compound	space group	method	V/N [Å^3/atom]	observed
monoclinic ordered NdGa0.5Al0.5O3	P2_1/c	HSE06	11.1	-
tetragonal BeAl2C2	I-42d	PBEsol	10.0	-
triclinic LiSn2O3(OH)3	P1	r2SCAN+rVV10	10.0	-
orthorhombic ordered In0.25Ga0.75Sb0.75As0.25	Pmn2_1	r2SCAN+rVV10	28.3	-
PbIn15Se8S16	Pm	HSEsol	30.5	-
tetragonal EuCdZn6Ni8(CN)32	I-4	r²SCAN	18.6	-
triclinic Ca15PbHfO3(SeO3)15	P1	PBEsol	13.9	-
tetragonal Hf2Te	P4/nmm	r2SCAN+rVV10	24.4	-
trigonal Ti2Hg2O	P-3m1	r²SCAN	15.8	-
Li3NbO4	P2/c	r²SCAN	9.3	Li3NbO4 (C2/m): volume = 9.48 Å³/atom (300 K, diffraction)
rhombohedral Cs2Ti9Pb5Bi6	R3m	r2SCAN+rVV10	27.0	-
orthorhombic Ba2Pt	Pnma	r²SCAN	44.7	-
monoclinic Zr2Ta2C3	C2/m	r²SCAN	13.7	-
orthorhombic YNiAl4	Cmcm	r²SCAN	17.1	-
monoclinic TiAs2O5	P2_1/c	HSE06	21.3	-
hexagonal KTi2O2N	P6_3/mmc	r²SCAN	11.3	-